Calculated properties

compound & space group & case & theory & remark & calculated band gap [eV] & experiment \\
\hline
SrPtGa & P-6m2 & - & DFT (PBEsol) & - & 0.00 & - \\
H2Cd2O3 & P-3m1 & - & GW (G₀W₀@PBE) & - & 1.78 & - \\
monoclinic ZrTiC & C2/m & (001) surface, 10.8 Å thick film & DFT (PBEsol) & - & 0.00 & - \\
monoclinic sodium cyanamide & C2/m & (010) surface, 9.9 Å thick film & hybrid DFT (HSE06) & - & 3.85 & - \\
monoclinic Co₂SnGe & P2₁/c & (010) surface, 9.4 Å thick film & hybrid DFT (HSE06) & - & 0.00 & - \\
tetragonal BaPtSi₃ & I4mm & (100) surface, 8.8 Å thick film & DFT (r2SCAN) & - & 0.00 & bulk BaPtSi3 (BaNiSn3 type, I4mm): band gap 0 eV (a metal, no gap) \\
monoclinic GaAlSbAs & Cm & - & DFT-LDA & - & 0.49 & - \\
monoclinic Nb₆Mo & C2/m & (100) surface, 10.2 Å thick film & r²SCAN+SOC & - & 0.00 & - \\
Ti2InN & R3m & - & hybrid DFT (HSE06) & - & 0.00 & Ti2InN (Cr2AlC type, P63/mmc): band gap 0 eV (a metal, no gap) \\
orthorhombic chromic oxide & Immm & (010) surface, 5.8 Å thick film & hybrid DFT (HSE06) & not the ground state & 2.27 & bulk Cr2O3 (R-3c): band gap 3.4 eV \\
tetragonal NbRh & P4/mmm & (101) surface, 6.8 Å thick film & DFT (PBEsol) & - & 0.00 & bulk NbRh (L1_0, P4/mmm): band gap 0 eV (a metal, no gap) \\
triclinic PdSe₆I₂ & P1̄ & 2D slab, layer count 1 & HSE03 & - & 2.01 & - \\
rhombohedral MgZr₃Rh₄ & R3̄m & (112̄0) surface, 11.4 Å thick film & hybrid DFT (HSE06) & - & 0.00 & - \\
WIrRh & - & (010) film, about 9 Å thick (on the ordered crystal's own axes) & hybrid DFT (HSE06) & - & 0.00 & - \\
cubic PuRh₃ & Pm3̄m & (111) surface, 4.5 Å thick film & rev-vdW-DF2 & - & 0.00 & bulk PuRh3 (AuCu3 type, Pm-3m): band gap 0 eV (metallic, no gap) \\
cubic RbKNaSb & F4̄3m & (110) surface, 11.5 Å thick film & DFT (r2SCAN) & - & 0.74 & - \\
Rh4PtGa5 & P4/mmm & - & DFT (r2SCAN) & - & 0.00 & - \\
monoclinic BaHCl₂ & P2/m & - & GW (G₀W₀@HSE06) & - & 8.33 & - \\
orthorhombic AgCuIn₂Te₂S₂ & Fmm2 & - & hybrid DFT (HSE06) & - & 0.48 & - \\
orthorhombic Ta₂Ge & Pnma & - & hybrid DFT (HSE06) & - & 0.00 & Ta2Ge (phase not stated): band gap 0 eV (a metal, no gap) \\
orthorhombic V₆W₅Mo & Immm & (001) surface, 19.3 Å thick film & r²SCAN+SOC & - & 0.00 & - \\
monoclinic CdZn₃Te₄ & Cm & (010) surface, 4.4 Å thick film & HISS+SOC & - & 3.26 & - \\
monoclinic MgZn₅STe₃Se₂ & Pm & - & TASK & - & 2.44 & - \\
BaIrPdO6 & P312 & (11-20) surface, 5.2 Å film & hybrid DFT (HSE06) & doubtful & 1.17 & - \\
rhombohedral ScInO & R3̄m & (101̄1) surface, 11.8 Å thick film & DFT (PBEsol) & - & 0.00 & - \\
tetragonal WMo & P4/nmm & (100) surface, 11.1 Å thick film & HSE12s & - & 0.00 & - \\
Ti5VIr6 & Immm & (001) surface, 18.2 Å film & MS1 & - & 0.00 & - \\
monoclinic CsBC₂F₈ & P2₁/m & - & hybrid DFT (HSE06) & - & 8.24 & - \\
orthorhombic TiBr₂I & Cmcm & - & DFT-LDA & doubtful: the cell's symmetry or starting geometry may have kept it from a lower structure & 0.00 & - \\
orthorhombic MoSSe & Pnnm & 2D slab, layer count 1 & HISS+SOC & - & 2.03 & MoSSe (P3m1): band gap 1.96 eV (film, 1 layer, 13 K, scanning tunnelling spectroscopy) \\
In2PAs & Pmn21 & (100) surface, 6.3 Å film & hybrid DFT (HSE06) & - & 1.15 & - \\
tetragonal MnCoFe₃Ni₃ & I4mm & - & DFT (r2SCAN) & - & 0.00 & - \\